DFT results

zinc-blende WN, at a pressure of 8 GPa / PBE / cell volume per atom: 12.3 Å3/atom; vs observed: WN (P-6m2) at ambient pressure: volume = 10.23 Å³/atom (diffraction)
Zr4Mo5Fe3 (C2/m, No. 12) / PET-OMat-S (machine-learned potential) / cell volume per atom: 16.7 Å3/atom
CrWB4 (P-6m2, No. 187) / PET-OMat-S (machine-learned potential) / cell volume per atom: 8.6 Å3/atom
Al6N5P (Cm, No. 8), -3% biaxial strain parallel to (001) / PBE / cell volume per atom: 11.6 Å3/atom
Ca5Ni9As7 (P-6, No. 174) / PBE / cell volume per atom: 16.9 Å3/atom
ordered Si2.5Ge0.5C2 (R3m, No. 160), at a pressure of 12 GPa / PBEsol (remark: doubtful: the cell's symmetry or starting geometry may have kept it from a lower structure) / cell volume per atom: 11.1 Å3/atom
KLaZr2O6 (Pmma) / PBE / cell volume per atom: 14.2 Å3/atom
Ga3As2Sb (I-4m2, No. 119) / PET-OMAD-S+D3(BJ) (machine-learned potential) / cell volume per atom: 23.7 Å3/atom
CdZn3S2Se2 (Cmm2, No. 35), +1.6% biaxial strain parallel to (100) / PBE / cell volume per atom: 23.6 Å3/atom
KCdCl3 (Pm-3m, No. 221) / PBEsol+D3 / cell volume per atom: 26.8 Å3/atom
Mg2AsCl (R3m, No. 160) / PBE / cell volume per atom: 27.4 Å3/atom
orthorhombic CsAgCl2 / revPBE+D3(BJ) / cell volume per atom: 30.6 Å3/atom; vs observed: volume = 29.84 Å³/atom (diffraction)
Pb3SnTe4 (P4/mmm, No. 123) / PBE / cell volume per atom: 34.8 Å3/atom
ZrSi (F-43m, No. 216), at a pressure of 12 GPa / SevenNet-0 (machine-learned potential) / cell volume per atom: 23.6 Å3/atom; vs observed: ZrSi (Cmcm) at ambient pressure: volume = 17.49 Å³/atom (diffraction)
In2GaAl3N6 (Cm, No. 8), -2.25% biaxial strain parallel to (001) / PBEsol / cell volume per atom: 11.8 Å3/atom
FeNiF4 (Cmmm, No. 65) / LDA+U (remark: doubtful: the cell isn't fully relaxed) / cell volume per atom: 10.8 Å3/atom